formula; space group; observed; theory; remark; result
niobium mononitride; #186; NbN (Fm-3m): volume = 10.57 Å³/atom (diffraction); PET-OMat-S (machine-learned potential); -; volume per atom 13.4 A^3/atom
ZrSi; Fm-3m; -; LDA; -; single-crystal elastic constant C44 22.98 GPa
NaAgNb2O6; R3; -; r²SCAN; -; "D_calc 5.649 g cm⁻³; average nearest-neighbour interatomic distance 1.995 Å; a-axis lattice constant 5.515 Å; c-axis length 13.82 Å; average nearest-neighbor distance at the 6-coordinate Ag site 2.557 Å"
B2 AlIr; #221; -; LAK; doubtful; average DOS within approximately ±0.2 eV of the Fermi level 0.223 states/eV per atom